Al2 As1 Ga4 P5 (Cm, #8) | PBEsol | computed minimum direct band gap 1.318 eV
Ag2 Ge2 O3 (R-3m, #166), at 4.5 GPa | HSE06@PBE | computed minimum direct band gap 2.343 eV
orthorhombic silicon diselenide | GW (G0W0 from PBE) | computed minimum direct band gap 3.151 eV
As1 Ga1 In2 P2 (Imm2, #44) | PBE0@PBE | computed minimum direct band gap 1.826 eV
ZrTiO4 (Cmmm), -0.75% uniaxial strain along [001] | HSE06 | computed minimum direct band gap 3.802 eV [lab value: unstrained ZrTiO4 (alloy, Pbcn): band gap 3.65 eV (diffuse reflectance at room temperature)]
Mg1 O2 Sn1 (P4mm, #99) | HSE06@PBE | computed minimum direct band gap 2.811 eV
Ge1 I2 La1 Lu1, freestanding sheet, -1.2% biaxial strain in its plane | HSE06@PBE | computed minimum direct band gap 0.837 eV
Al2 Ga1 In2 P5 (R3m, #160) | PBEsol | computed minimum direct band gap 1.106 eV
In1 N6 Sc5 (C2/m, #12), +1% biaxial strain in the (100) plane, other dimensions held | PBEsol | computed minimum direct band gap 1.224 eV
Ge3 Si1 (Pmn2_1, #31), +0.75% uniaxial strain along [001] | r²SCAN | computed minimum direct band gap 0.283 eV
Ga2 In2 S1 Se3 (P3m1, #156), -0.5% biaxial strain in the (0001) plane | r2SCAN+D3(BJ) | computed minimum direct band gap 0.939 eV
Mo4 S1 Se5 Te2 (Pm, #6) | HSE06 | computed minimum direct band gap 1.456 eV
In4GaP5 (I-4m2) | PBE | computed minimum direct band gap 0.537 eV [lab value: Ga0.2In0.8P (alloy, F-43m): band gap 1.54 eV (single crystal, 300 K, direct, absorption)]
bismuth(III) sulfide (Bi2S3) (R-3m, #166) | HSE06@PBE | computed minimum direct band gap 1.062 eV [lab value: Bi2S3 (Pnma): smallest direct gap 1.7 eV (electrodeposited film)]
Na1 Rb5 Se3 (P-62m, #189) | SCAN | computed minimum direct band gap 1.468 eV
Ag2 Hg1 Se4 Sn1 (I-42m, #121) | HSE06 | computed minimum direct band gap 0.332 eV
alpha-Si3N4 (P31c) | r²SCAN | computed minimum direct band gap 5.402 eV [lab value: optical gap 5.6 eV (powder, diffuse reflectance edge)]
Ca1 Fe1 H6 Mg1 (F-43m, #216) | PBEsol | computed minimum direct band gap 1.528 eV
B6 N5 P1 (Cm, #8) | HSE06 | computed minimum direct band gap 3.068 eV
Al1 O6 Sc1 Y2 (P-6m2, #187), at 6 GPa | HSE06 | computed minimum direct band gap 4.950 eV
Cd1 O7 Si2 Sn1 (C2, #5) | revPBE | computed minimum direct band gap 2.433 eV
h-boron nitride, +1% uniaxial strain along [11-20] | rev-vdW-DF2 | computed minimum direct band gap 3.487 eV [lab value: BN (hexagonal (layered), P63/mmc): smallest direct gap 6.42 eV (film, 300 K, photocurrent excitation spectroscopy)]
Cd1 F4 Zn1 (Cmmm, #65), at 12 GPa | HSE06@PBE | computed minimum direct band gap 5.398 eV
Al1 Ga1 N3 Y1 (Cm, #8), -0.75% uniaxial strain along [001] | LDA | computed minimum direct band gap 2.341 eV